C10H14MnN8O2 (P-1): calculated and measured properties

### Volume
| source | value | notes |
|---|---|---|
| r2SCAN+rVV10 | 9.76 Å³/atom | calculated |
| expt. | 10.47 Å³/atom | 123 K, diffraction |